Task: estimate the SevenNet-0 (machine-learned potential) result for MgLaNO in Pmc21.
Answer: bulk modulus 81 GPa

Q: What does HISS give for AgFeSe₂ in #122 (in the AgFeS₂ lattice)?
A: The calculated minimum direct band gap is 2.052 eV and the largest local spin magnetic moment μ_spin is 3.739 Bohr magnetons.

Q: What does HSE06 give for Y2FeZnC in P4/mmm (remark: without LO-TO splitting)?
A: The highest phonon wavenumber at q = 0 (without LO–TO splitting) is 684 cm-1.

Q: What does PBEsol give for CsLaTeSe in #160?
A: The Voigt–Reuss–Hill shear modulus is 15.40 GPa, the E_Hill is 39.43 GPa, the C11 is 49.80 GPa, the C12 is 20.39 GPa and the C13 is 18.82 GPa.

Task: estimate the PET-OMAD-S (machine-learned potential) result for ordered AlP₀.₅As₀.₂₅Sb₀.₂₅ in #38 (+1.5% biaxial strain parallel to (001)).
Answer: volume 23.3 Å³/atom

Task: estimate the r2SCAN+D4 result for Zn₃InAlS₆ in #146.
Answer: effective mass of electrons 0.26 m_0

Q: What does TPSS give for Mg2AgAlSe4 in I-42m (+2.4% biaxial strain in the (001) plane)?
A: The volume is 26.2 Å³/atom.

Task: estimate the PET-OMat-S (machine-learned potential) result for LaYRhNi in #38 (remark: without LO-TO splitting).
Answer: highest phonon wavenumber at q = 0 (without LO–TO splitting) 148 cm-1

Q: What does rVV10 give for O1-NiO2 in P-3m1 (+1.6% uniaxial strain along [1-100]) (remark: doubtful: it relaxed to a cell whose proportions differ from the given one's by over 8%)?
A: The volume is 10.0 Å³/atom.

Task: estimate the HISS result for Ti₄ZnInO₂ in #187 (+1.2% biaxial strain parallel to (10-10)).
Answer: calculated band gap 0.00 eV

Task: estimate the rVV10 result for PtPdS₄ in #14 (in the PtPdSe₄ lattice).
Answer: DOS within ~0.4 eV of EF 0.229 states/eV per atom

Task: estimate the PBEsol result for Cd₆Te₅Se in #8 (+2.25% biaxial strain parallel to (010)) (remark: without LO-TO splitting).
Answer: highest phonon wavenumber at q = 0 (without LO–TO splitting) 165 cm-1

Task: estimate the PBEsol result for ordered Ga₀.₈Al₀.₂As₀.₆Sb₀.₄ in #160 (remark: without LO-TO splitting).
Answer: highest phonon wavenumber at q = 0 (without LO–TO splitting) 356 cm-1

Task: estimate the PBEsol result for WTiGe₂ in #187.
Answer: bulk modulus 169 GPa

Q: What does PET-MAD-S 1.6+D3(BJ) (machine-learned potential) give for ordered AuInSe₁.₅S₀.₅ in #6?
A: The formation energy from the elements is -0.45 eV per atom.

Task: estimate the PET-OMAD-S+D3(BJ) (machine-learned potential) result for orthorhombic tridymite (SiO2) in C2221 (+1% biaxial strain in the (100) plane).
Answer: strain energy 0.784 meV atom⁻¹ and mean in-plane stress σ∥ (positive = tensile) 0.859 GPa

Q: What does PET-MAD-S 1.6 (machine-learned potential) give for AgCuZn2 in P63/mmc?
A: The C44 is 18.58 GPa and the Hill-averaged Poisson ratio is 0.422.

Task: estimate the r2SCAN+D4 result for CdAgCl3 in P-31m (remark: doubtful: it includes the strain energy of another functional's geometry).
Answer: formation energy from the elements -1.09 eV per atom

Task: estimate the r2SCAN+D3(BJ)-ATM result for Ca₄Ta₂O₉ in #176.
Answer: hole effective mass mh* harmonically averaged over directions 2.968 m_0

Task: estimate the r²SCAN result for Cs₂ZnSnTe₄ in #121.
Answer: effective mass of electrons 0.44 m_0

Q: What does HSE06 give for HfWPtS₆ in #156?
A: The DOS within ~0.2 eV of EF is 0.132 states/eV per atom.

Q: What does r²SCAN give for hexagonal HgO?
A: The volume is 16.8 Å³/atom.
Experimentally, HgO (Imm2) has a volume of 16.13 Å³/atom (diffraction).

Task: estimate the PET-OMat-S (machine-learned potential) result for AgZn₃InS₅ in #1 (external pressure of 1 GPa).
Answer: volume 21.7 Å³/atom

Q: What does PET-OMAD-S (machine-learned potential) give for BaYAgS₃ in #63?
A: The formation energy from the elements is -1.70 eV per atom.

Q: What does rVV10 give for HfZrTiSe₆ in #149?
A: The volume is 24.8 Å³/atom.

Task: estimate the WC result for Hf₂N in #58 (remark: doubtful: it includes the strain energy of another functional's geometry).
Answer: formation energy from the elements -1.34 eV per atom

Q: What does DD-RSH-CAM give for LaCdAsO in #129 (in the LaZnAsO lattice)?
A: The calculated band gap is 2.03 eV.

Q: What does PBEsol give for MgScCu in P-62m (remark: without LO-TO splitting)?
A: The highest phonon wavenumber at q = 0 (without LO–TO splitting) is 307 cm-1.

Q: What does r²SCAN give for PdS₂F in #20?
A: The formation energy from the elements is -0.71 eV per atom.

Q: What does r²SCAN give for La₂NiSn₃ in #25 (in the La₂NiGe₃ lattice)?
A: The mean nearest-neighbour distance is 2.603 angstrom and the ⟨d⟩ from the Sn site to its 3 NNs is 2.491 angstrom.

Task: estimate the B3PW91 result for MgTiN₂ in #166.
Answer: volume 9.7 Å³/atom

Q: What does r²SCAN give for Ag₂ZnSiSe₂S₂ in #7?
A: The average electronic part of the relative permittivity is 6.318 and the zero-frequency electronic refractive index (directional average) is 2.514.